With DFT (r2SCAN), we obtain for CrOTe2Y (C2/m, No. 12) a volume per atom of 21.6 A^3/atom.

With r²SCAN+U, we obtain for PbFe2O4 (P1) a volume per atom of 16.8 A^3/atom.

Calculations on BaGe4Ni4 (I4/m, No. 87) with DFT (r2SCAN) yield a volume per atom of 16.6 A^3/atom.

Calculations on Bi3Pd6Sb (Pmm2, No. 25) with DFT (r2SCAN) yield a volume per atom of 19.9 A^3/atom.

Calculations on Br10Pb7S2 (Pm, No. 6) with r²SCAN+rVV10 yield a volume per atom of 29.4 A^3/atom.

Calculations on Cl6NPSi (P-1, No. 2) with r²SCAN+D4 yield a volume per atom of 24.8 A^3/atom.

With DFT (r2SCAN), we obtain for HgZnS2 (I-42d) a volume per atom of 22.5 A^3/atom.

With r²SCAN+rVV10, we obtain for Cl6F8O4 (P-1, No. 2) a volume per atom of 16.8 A^3/atom.

Calculations on B2Ce4N5 (C2/m, No. 12) with DFT (PBE) yield a volume per atom of 13.5 A^3/atom. As measured, it has a volume of 14.01 Å³/atom (diffraction).

Calculations on Ba4BiSrTl2 (I4/mcm, No. 140) with r²SCAN+rVV10 yield a volume per atom of 41.6 A^3/atom.

Calculations on CaThNi4 (F-43m) with DFT (PBEsol) yield a volume per atom of 15.1 A^3/atom.

Calculations on CsFHgO (C2/m, No. 12) with hybrid DFT (HSE06) yield a volume per atom of 29.1 A^3/atom.

Calculations on Tl2ThF6 (P-62m) with hybrid DFT (HSE06) yield a volume per atom of 18.0 A^3/atom.

With r²SCAN+U, we obtain for MnO4Re (C2/m, No. 12) a volume per atom of 11.2 A^3/atom.

With DFT (r2SCAN), we obtain for AuBi2U (P4/nmm, No. 129) a volume per atom of 26.8 A^3/atom.

Calculations on O5TeTl4 (P21, No. 4) with r²SCAN+rVV10 yield a volume per atom of 18.6 A^3/atom.

With r²SCAN+U, we obtain for Co2NaO6Os (Fdd2, No. 43) a volume per atom of 11.2 A^3/atom.

With vdW-DF3-opt2, we obtain for BiClHgS2 (P21/m, No. 11) a volume per atom of 25.8 A^3/atom.

Calculations on CuF4K (Pnma, No. 62) with r²SCAN+rVV10 yield a volume per atom of 13.9 A^3/atom.

Calculations on CuFe2LiS4 (Pmn21, No. 31) with DFT (r2SCAN) yield a volume per atom of 18.8 A^3/atom.

Calculations on Au3Cl4GaS (Cmcm, No. 63) (without spin polarization) with DFT (PBE) yield a volume per atom of 36.8 A^3/atom.

Calculations on Br3H4N (Pnma, No. 62) with r²SCAN+D4 yield a volume per atom of 17.0 A^3/atom.

Calculations on BaGeKSi3 (P21, No. 4) with DFT (r2SCAN) yield a volume per atom of 25.5 A^3/atom.

Calculations on RhTeY (F-43m, No. 216) with DFT (r2SCAN) yield a volume per atom of 22.9 A^3/atom.

Calculations on AgLaO6Tc2 (Pmma, No. 51) with DFT (r2SCAN) yield a volume per atom of 12.1 A^3/atom.

Calculations on ClLi3S4Ta2 (R-3m, No. 166) with DFT (r2SCAN) yield a volume per atom of 15.7 A^3/atom.

With hybrid DFT (HSE06), we obtain for Sm2O3 (Ia-3) a volume per atom of 16.3 A^3/atom. Experimentally, it has a volume of 16.25 Å³/atom (diffraction).

Calculations on GaO4V2 (I41md, No. 109) with r²SCAN+U yield a volume per atom of 10.5 A^3/atom.

Calculations on Co2MnO4 (Imma) with r²SCAN+U yield a volume per atom of 10.4 A^3/atom.

With r²SCAN+U, we obtain for F2Mn2O (Cc, No. 9) a volume per atom of 12.6 A^3/atom.

With DFT (PBE), we obtain for Ga3Li11 (P2/m, No. 10) a volume per atom of 16.5 A^3/atom.

Calculations on Au3Cs3Li2S4 (P2/m, No. 10) with r²SCAN+rVV10 yield a volume per atom of 28.3 A^3/atom.